Simulation summary

DFT-LDA run on NZr [P6_3/mmc] (remark: doubtful) finished: mean Fermi speed = 4.647 10⁵ m/s
GGA-PBEsol run on rock-salt SeSn finished: volume per atom = 26.2 Å³ per atom [measured: volume 27.27 Å³/atom (diffraction)]
SevenNet-0 (machine-learned potential) run on Ir6LiP4 [P-6m2] finished: volume per atom = 14.4 Å³ per atom
DFT-LDA run on Al2AsSb [P-4m2] finished: elastic stiffness coefficient c13 = 47.52 GPa, elastic stiffness coefficient c33 = 95.45 GPa, elastic stiffness coefficient c44 = 46.04 GPa, ν_H = 0.261, calculated Vickers hardness (empirical relation) = 5.514 GPa, speed of sound (longitudinal, polycrystalline) = 5.235 km s⁻¹
GGA-PBE run on O6PbSnZr2 [Pmm2] finished: lattice constant a = 4.130 Å, cell parameter along the b axis = 8.305 Å, unit-cell edge length c = 4.346 Å, ρ = 6.733 g/cm3, mean nearest-neighbour distance = 2.130 Å, distance from zirconium to the closest atom in its first coordination shell = 1.964 Å
GGA-PBEsol run on O6RuSr2Zr [I4/m], -2.4% biaxial strain in the (100) plane finished: density of states within about 0.2 eV of the Fermi energy = 0.265 states/eV per atom, spin polarisation in the vicinity of the Fermi level = -91.95 %, maximum atom-resolved spin moment = 1.398 μB
r2SCAN+D3(BJ)-ATM run on B6N5P [Cm], -2% biaxial strain in the (010) plane finished: average electron effective mass = 0.42 m_e
GGA-PBEsol run on LuYGa2O6 [P4/mmm] (remark: doubtful: it includes the strain energy of another functional's geometry) finished: formation enthalpy = -2.53 eV per atom